Computed values

Cr₅Cu₄Ge₄ (space group I4/m, No. 87) by DFT (PBE) => maximum site-projected spin moment 2.540 Bohr magnetons
dimanganese diphosphate (Mn₂P₂O₇) (space group P2₁/c, No. 14), +1.6% biaxial strain in the (001) plane, other dimensions held by hybrid DFT (HSE06) (remark: not the ground state) => maximum site-projected spin moment 4.614 Bohr magnetons
PbFe₄O₇ (space group C2/c, No. 15) by DFT (r2SCAN) => maximum site-projected spin moment 3.910 Bohr magnetons
NaSbCrO₄ (space group P4₃22, No. 95) by PBE+U => maximum site-projected spin moment 3.720 Bohr magnetons
Zr₃TaFe₂B (space group Fd-3m, No. 227) by DFT (PBE) => maximum site-projected spin moment 1.410 Bohr magnetons
CeCu₂Ge₂ (space group I4/mmm, No. 139) by AM05 => maximum site-projected spin moment 0.394 Bohr magnetons; vs measured: ordered moment 0.74 μB (ThCr2Si2 type, for Ce, incommensurate modulated order, neutron powder diffraction)
H₄MnO₂Br₂ (space group C2/m, No. 12), +3% uniaxial strain along [010] by DFT (r2SCAN) (remark: not the ground state) => maximum site-projected spin moment 4.545 Bohr magnetons, E_strain 0.669 meV per atom, tension-positive uniaxial stress 0.591 GPa
titanium(III) bromide (TiBr₃), nanosheet, on the lattice of TiCl3 by hybrid DFT (HSE06) => maximum site-projected spin moment 0.923 Bohr magnetons
iron(II) orthosilicate (Fe₂SiO₄) (space group Fmm2, No. 42), +4.5% shear strain between [010] and [100] by DFT-LDA => maximum site-projected spin moment 3.240 Bohr magnetons, E_strain -5.112 meV per atom, shearing stress 0.078 GPa; vs measured: unstrained Fe2SiO4 (Pnma): ordered moment 4.41 μB (single crystal, for Fe, single-crystal neutron diffraction)
Hf2TiVO8 (space group Cm), -2.25% uniaxial strain along [001], other dimensions held by DFT (PBEsol) => maximum site-projected spin moment 0.909 Bohr magnetons, E_strain 6.159 meV per atom, tension-positive uniaxial stress -6.450 GPa
InCrO₃ (space group R3c, No. 161), +2% biaxial strain in the (11-20) plane, other dimensions held by DFT (PBE) => maximum site-projected spin moment 2.724 Bohr magnetons, E_strain 9.747 meV per atom, mean biaxial stress (tension positive) 6.994 GPa; vs measured: InCrO3 (Pnma): ordered moment 2.5 μB (for Cr, at 1.5 K, by neutron diffraction, on a polycrystal)
SbInNi₂O₆ (space group R3, No. 146), +1% biaxial strain in the (0001) plane by DFT (PBE) => maximum site-projected spin moment 1.447 Bohr magnetons; vs measured: SbInNi2O6 (R3): ordered moment 1.89 μB (for Ni, at 1.7 K, by neutron diffraction, on a powder)